Calculated properties

crystal & space group & system & functional & volume [Å³ per atom] & experimental value \\
\hline
monoclinic Sr$_4$Ni$_3$PtIn$_4$ & No. 6 & - & MACE-MPA-0 (machine-learned potential) & 24 & - \\
rhombohedral AgSbTe$_2$ & No. 166 & - & WC & 27 & AgSbTe2 (P4/mmm): volume 27.91 Å³/atom (293 K, diffraction) \\
MnIr2Al3 & P4/mmm & -1.2% biaxial strain in the (110) plane & PBEsol & 13 & - \\
triclinic C$_{13}$H$_{12}$N$_2$O$_2$ & No. 2 & +0.8% biaxial strain in the (001) plane & r²SCAN+D3(BJ) & 9 & unstrained C13H12N2O2 (P-1): volume 10.06 Å³/atom (298 K, diffraction) \\